Simulation summary

According to PBEsol, a (100)-oriented surface of NdNi2Ge2 in I4/mmm, no. 139 (t_film = 4.1 Å) has a work function of 3.98 eV.

At the MS1 level, an iron atom occupying a cobalt lattice site in NbRhCo4 in F-43m, no. 216 (1/16 substitution) (remark: doubtful: the cells may be in different spin or electronic states, so their differences needn't come from the stated change) shows a density of states within about 0.4 eV of the Fermi level of 0.804 states/eV per atom, a spin polarisation near the Fermi level of -40.30 %, a net spin moment of the cell of 26.53 μB and a largest spin moment on one atom of 2.677 μB.

At the AK13 level, the neutral vanadium vacancy in SbVO4 in I41md, no. 109 (supercell of 24 atoms) shows a calculated gap between filled and empty levels of 0.311 eV.

According to PBEsol, an indium atom occupying a gallium lattice site (site 2 of 2) in Sc5Ga3 in C2/m, no. 12 (1/12 substitution) has a substitution energy of 0.49 eV.

According to r2SCAN+SOC, a zinc atom occupying a platinum lattice site (site 2 of 3) in Pt5Al in C2/m, no. 12 (1/30 substitution) has a density of states within about 0.4 eV of the Fermi level of 0.662 states/eV per atom.

According to HSE06, a (110)-oriented surface of AgCuAu2Sn2 in Cmme, no. 67 (t_film = 5.3 Å) has a work function of 4.46 eV.

According to r2SCAN, a (100)-oriented surface of Pb3Sn2S4Se in I4mm, no. 107 (t_film = 8.3 Å) (remark: doubtful: the cells may differ in a second way, such as a distortion that only some of them made, so their differences needn't come from the stated change) has an ionization potential of 4.51 eV.

At the HSE06 level, W substituting for Ta in Ba3Ta2O8 in R-3m (1 in 4) (remark: doubtful: it includes the strain energy of another functional's geometry) shows a substitution energy of 4.34 eV.

According to HSE06, a rhenium atom occupying a selenium lattice site (site 1 of 2) in ε-indium monoselenide (1/16 substitution) has a calculated widest gap near the Fermi level of 0.721 eV, a calculated gap between filled and empty levels of 0.721 eV, a net spin moment of the cell of 3 μB and a largest spin moment on one atom of 2.593 μB. Experiment gives undoped InSe (P-6m2) a band gap of 1.31 eV (4 K, near-band-edge photoluminescence peak).

At the r2SCAN+rVV10 level, a neutral S vacancy (site 5 of 9) in Ta2W3S9Se in R3m (45-atom cell, from the pure elements) shows a formation energy of 3.11 eV.

According to PET-MAD-S 1.6 (machine-learned potential), a (001)-oriented surface of Ta4In in I4/m, no. 87 (t_film = 5.2 Å) has a surface energy of 2.57 J/m2.

According to PBEsol, the neutral titanium vacancy in TiRhPdCu in Pmmm, no. 47 (pure-element reservoirs, 32-atom supercell) has a formation energy of 3.27 eV.